Simulation summary

HSE06+D3 run on N in P21, at 4 GPa finished: computed direct band gap = 8.829 eV [observed: N2 (Pa-3): optical gap 8.5 eV (film, 6 K, VUV absorption)]
GW (G₀W₀@r²SCAN) run on tetragonal lithium orthoniobate in I4/mmm, No. 139 finished: computed direct band gap = 2.865 eV
DFT-HSE06 run on trigonal mercury sulfide in P3m1, No. 156 finished: computed direct band gap = 0.408 eV [observed: HgS (hexagonal, P3121): band gap 2.0 eV (300 K)]
DFT-HSE06 run on CdZn4O5 in Immm, +4.5% uniaxial strain along [010], other dimensions held finished: computed direct band gap = 1.684 eV
rVV10 run on monoclinic C9H10As2 in P2_1, No. 4 finished: computed direct band gap = 2.912 eV
DFT-HSE06 run on GaAl4P4As in R3m, +3.6% shear strain between [0001] and [11-20] finished: computed direct band gap = 2.689 eV, harmonic average of the effective mass of holes over crystal directions = 0.337 m_0, median photon energy of the optical transitions = 5.589 eV
MN12-SX run on monoclinic zinc tantalate in C2, No. 5, +2.4% (001) biaxial strain finished: computed direct band gap = 5.707 eV [observed: unstrained ZnTa2O6 (Pbcn): band gap 4.36 eV]
vdW-DF2 run on rhombohedral tin sesquisulfide in R-3, No. 148 finished: computed direct band gap = 0.781 eV
DD-PBE0 run on rhombohedral C4Cl3CoO4Si in R3, No. 146, +0.75% [11-20] uniaxial strain finished: computed direct band gap = 7.470 eV
PBEsol+D3 run on trigonal SrGaSiH in P3m1, No. 156, -1.2% (10-10) biaxial strain (remark: doubtful: the gap is so narrow that the bands may be crossed or inverted) finished: computed direct band gap = 1.056 eV
DSH run on rhombohedral Li7TaO6 in R3, No. 146, sheared by +1.5% between the [0001] and [11-20] axes finished: computed direct band gap = 8.004 eV, median photon energy of the optical transitions = 13.09 eV
revTPSS run on orthorhombic Rb2PtBrCl2I in Amm2, No. 38 finished: computed direct band gap = 1.697 eV
DFT-HSE06 run on tetragonal Li2BaSnO4 in I-42m, No. 121 finished: computed direct band gap = 4.418 eV, harmonic average of the effective mass of holes over crystal directions = 1.611 m_0
HSE06+D3 run on orthorhombic pentafluorophenylsilver in Cmcm, No. 63 finished: computed direct band gap = 4.666 eV, harmonic average of the effective mass of holes over crystal directions = 1.019 m_0
B3PW91 run on orthorhombic CH4N2Te in Pnma, No. 62 finished: computed direct band gap = 4.054 eV
HISS run on triclinic C6H8N10O10 in P-1, No. 2, P = 1.5 GPa finished: computed direct band gap = 3.824 eV
DSH run on C22H12N2O2S in P-1, at 1 GPa finished: computed direct band gap = 2.296 eV
DFT-r2SCAN run on orthorhombic Ga6AlP3As4 in Imm2, No. 44 finished: computed direct band gap = 1.624 eV
CAM-B3LYP run on monoclinic ordered CdSnP0.5Sb1.5 in C2, No. 5, -1.2% (001) biaxial strain (remark: doubtful: the gap is so narrow that the bands may be crossed or inverted) finished: computed direct band gap = 0.020 eV
GLLB-SC run on tetragonal Zn4O3S in I-42m, No. 121, +0.8% [110] uniaxial strain finished: computed direct band gap = 2.199 eV
DFT-HSE06 run on Pb3SnS4 in Cmmm, on the lattice of Pb3SnSe4 finished: computed direct band gap = 0.793 eV
DFT-HSE06 run on tetragonal Ga2SiSe in I-42d, No. 122, sheared by +3% between the [100] and [001] axes finished: computed direct band gap = 1.809 eV, median photon energy of the optical transitions = 4.593 eV, E(ε) − E(0) = 3.243 meV per atom, shear stress component = 1.420 GPa
B3PW91 run on orthorhombic tin monoxide in Pmn2_1, No. 31, sheared by +2.25% between the [100] and [001] axes finished: computed direct band gap = 3.227 eV [observed: unstrained SnO (P4/nmm): smallest direct gap 2.27 eV]
r²SCAN+rVV10 run on orthorhombic carbon dioxide in Cmce, No. 64 finished: computed direct band gap = 7.806 eV